Computed values

- rocksalt magnesium oxide, ε_biax = +2.4% in the (001) plane: PET-OMAD-S (machine-learned potential) volume 10 Å³ per atom; vs lab value: unstrained MgO (Fm-3m): volume 9.35 Å³/atom (300 K, diffraction)
- MgZnO2 (space group R3m), +2.25% uniaxial strain along [11-20]: PBEsol volume 12 Å³ per atom
- wurtzite CdTe (space group P63mc): rev-vdW-DF2 volume 36 Å³ per atom; vs lab value: CdTe (F-43m): volume 34.01 Å³/atom (diffraction)
- rhombohedral C1 N1 Na1 Se1 (space group R3m, rhombohedral): optB86b-vdW volume 21 Å³ per atom
- rutile germanium dioxide (space group P4₂/mnm, tetragonal), P = 12 GPa: PET-OMAD-S (machine-learned potential) volume 9 Å³ per atom; vs lab value: GeO2 (P42/mnm) at ambient pressure: volume 9.22 Å³/atom (diffraction)
- rhombohedral Al1 In1 N1 Sb1 (space group R3m, rhombohedral): PBEsol volume 21 Å³ per atom
- GaBP2 (space group P3m1): r²SCAN+rVV10 volume 16 Å³ per atom
- Al2AsSb (space group P-4m2), -0.75% biaxial strain in the (001) plane: PBE+D3(BJ) volume 26 Å³ per atom